Calculated properties

Compound, Space group, System, Functional, Remark, Result, measured
orthorhombic SiC, #51, -, DFT-PBEsol, -, heat of formation 0.47 eV atom⁻¹, SiC (phase not stated): formation enthalpy = -66.2 kJ/mol (298 K)
hexagonal Nb3HfN4, #187, under biaxial strain of -0.75% in the (10-10) plane, PET-OMAD-S (machine-learned potential), -, total energy per atom referenced to zero strain 1.974 meV per atom; mean in-plane normal stress in the tension-positive convention -3.973 GPa, -
orthorhombic InFe2, #65, -, r2SCAN+rVV10, not the ground state, computed bandgap energy 0.00 eV, -
tetragonal AlBiO2Te, #107, -, DFT (LDA), -, DOS near E_F (about ±0.2 eV) 0.090 states/eV per atom, -
ZnSiN2, R3m, "+1.5% biaxial strain in the (0001) plane, other dimensions held", DFT-PBE, -, average nearest-neighbour interatomic distance 1.803 angstrom; shortest Si–neighbor distance in the first coordination shell 1.665 angstrom; longest Si bond length in the first coordination shell 1.665 angstrom, -
tetragonal V5La4Er, #123, -, DFT-PBE, -, heat of formation 0.41 eV atom⁻¹, -
ordered Mg0.5Cd0.5Cl2, -, nanosheet, DFT-PBEsol, -, computed minimum vertical band gap 4.330 eV, -
Al6As2PSb3, Cm, +2.25% shear strain between [100] and [010], HSE06@PBE, -, computed minimum vertical band gap 0.987 eV, -
monoclinic ZrO2, -, -, DFT (LDA), doubtful: it includes the strain energy of another functional's geometry, energy relative to the fluorite phase -37.90 meV per atom, -
TiS2, -, nanosheet, TPSS, -, electron affinity 5.73 eV, -
BaSc2SnO6, P4/mmm, -, rigid-ion Morse (force field), -, lowest q = 0 optical phonon frequency ν_opt (minus sign if imaginary) -182.6 1/cm, -
monoclinic Ni2Mo2W, #12, -, DFT-PBE, -, cell volume per atom 13.9 Å³ per atom, -
hexagonal TiO2, #180, -, DFT-PBE, doubtful, lowest q = 0 optical phonon frequency ν_opt (minus sign if imaginary) 11.25 1/cm, -
simple cubic Sb, -, at 0.5 GPa, WC, -, DOS at the Fermi level 0.465 states/eV per atom; average Fermi velocity 16.31 10⁵ m/s; modulus of rigidity (Hill average) 25.66 GPa; E_VRH 68.21 GPa; elastic constant C11 161.3 GPa; elastic constant C12 19.21 GPa, "Sb (R-3m) at ambient pressure: shear modulus = 19.6 GPa (291 K), Young's modulus = 77.47 GPa"
rock-salt AgCl, Fm-3m, -, DFT (LDA), -, "relative permittivity ε_r (electronic contribution, averaged over directions) 5.859", electronic permittivity = 3.92 (298 K)
GdRuNiSi2, I-4m2, -, SevenNet-l3i5 (machine-learned potential), without LO-TO splitting, highest Γ-point phonon frequency 370 1/cm, -
Ba2HgSnH8, P4mm, -, PBE+D3, -, DOS near E_F (about ±0.4 eV) 0.097 states/eV per atom, -
cubic BiAuCu2, #216, -, revPBE, "doubtful: the k-mesh, or the interpolation on it, may be too coarse", DOS near E_F (about ±0.2 eV) 0.465 states/eV per atom; average Fermi velocity 7.248 10⁵ m/s, -
tetragonal Cs3BrI2, #123, -, DFT-PBE, -, lowest q = 0 optical phonon frequency ν_opt (minus sign if imaginary) 19.66 1/cm, -
trigonal Se, #154, -, MACE-MPA-0+D3(BJ) (machine-learned potential), -, cell volume per atom 29.7 Å³ per atom, "Se (P21/c): volume = 28.47 Å³/atom (173 K, diffraction)"
orthorhombic ReTa, #65, uniaxial [010] strain of -0.5%, DFT (LDA), -, lowest q = 0 optical phonon frequency ν_opt (minus sign if imaginary) 139.2 1/cm, -
WTeMo2O12, Cm, -, DFT-PBEsol, -, cell volume per atom 13.8 Å³ per atom, -
tetragonal TaScO4, #119, uniaxial [100] strain of +3%, DFT (r2SCAN), -, cell volume per atom 13.4 Å³ per atom, -
monoclinic AlGa2In3Sb6, #8, -, MACE-MPA-0 (machine-learned potential), -, "modulus of rigidity (Hill average) 21.11 GPa; E_VRH 54.79 GPa; Poisson's ratio (Hill) 0.298; hardness (Vickers, empirical estimate) 3.188 GPa; longitudinal sound velocity v_l (polycrystalline) 3.743 km/s; shear sound speed (polycrystalline) 2.009 km/s", -
La2AuAgAl6, P4mm, "+2% uniaxial strain along [010], other dimensions held", DFT-PBEsol, -, average nearest-neighbour interatomic distance 2.678 angstrom; shortest Al–neighbor distance in the first coordination shell 2.499 angstrom; longest Al bond length in the first coordination shell 2.723 angstrom, -
cubic SnCd4SiO8, #216, -, LAK, -, computed bandgap energy 1.16 eV, -
tetragonal ordered Ge0.5Sn0.5O, #99, at 2 GPa, PBE+D3(BJ), -, computed minimum vertical band gap 1.532 eV, -
triclinic V3Fe2Ca5O14, #1, -, DFT (r2SCAN), -, magnetic moment 0.04 Bohr magnetons per atom, -
rhombohedral Rh3TaLi4O8, #166, -, DFT-PBEsol, -, computed bandgap energy 0.00 eV, -
monoclinic Sn4CuAu3, #10, -, DFT-PBEsol, -, cell volume per atom 21.5 Å³ per atom, -
Ag2Cu2Al3, I4mm, -, DFT (r2SCAN), -, cell volume per atom 14.5 Å³ per atom, -
Pt, -, under biaxial strain of +2.4% in the (111) plane, MEAM (force field), -, cell volume per atom 15.3 Å³ per atom, unstrained Pt (Fm-3m): volume = 15.09 Å³/atom (diffraction)